{"compound": "LaBiAl₂O₆", "space_group": "Imm2", "method": "DFT-PBEsol", "computed smallest direct gap [eV]": 3.288}
{"compound": "PbSiC2", "space_group": "P3m1", "method": "HSE06@PBE", "computed smallest direct gap [eV]": 1.544}
{"compound": "w-BN", "method": "vdW-DF-cx", "computed smallest direct gap [eV]": 8.329, "experiment": "BN (hexagonal (h-BN), P63/mmc): smallest direct gap 6.45 eV (film, doped, 300 K, photocurrent excitation spectroscopy)"}
{"compound": "WMo3S8", "space_group": "Cm", "system": "+0.5% uniaxial strain along [001]", "method": "PBE+D3(BJ)", "computed smallest direct gap [eV]": 1.474}
{"compound": "HfGeSi₂O₈", "space_group": "Pmmm", "system": "at 20 GPa", "method": "HSE06@PBE", "computed smallest direct gap [eV]": 3.897}
{"compound": "Ba₂InSbSe₅", "space_group": "Cmc2₁", "method": "TPSS", "computed smallest direct gap [eV]": 1.362}
{"compound": "ferroelectric LiNbO₃", "space_group": "R3c", "system": "+2.4% uniaxial strain along [11-20]", "method": "DFT-HSE06", "computed smallest direct gap [eV]": 4.792, "experiment": "unstrained LiNbO3 (R3c): smallest direct gap 4.3 eV (single crystal, 298 K, direct transition)"}
{"compound": "trigonal K₂GeF₆", "system": "+0.5% uniaxial strain along [0001]", "method": "DFT-r2SCAN", "computed smallest direct gap [eV]": 7.063}
{"compound": "Mg₂CdZn₃O₆", "space_group": "R3", "system": "+1.2% uniaxial strain along [0001]", "method": "HSE03", "computed smallest direct gap [eV]": 2.676}
{"compound": "GeBi₂Te₄", "system": "ultrathin sheet, -0.5% uniaxial strain in its plane, at right angles to a shortest lattice vector", "method": "HSE06@PBE", "computed smallest direct gap [eV]": 0.998}
{"compound": "Ge₂AlTaO₆", "space_group": "Fm3̄m", "method": "PBEsol+U", "computed smallest direct gap [eV]": 1.984}
{"compound": "Cd₂SSe", "space_group": "P4̄m2", "method": "GW (G0W0@PBE)", "computed smallest direct gap [eV]": 1.569}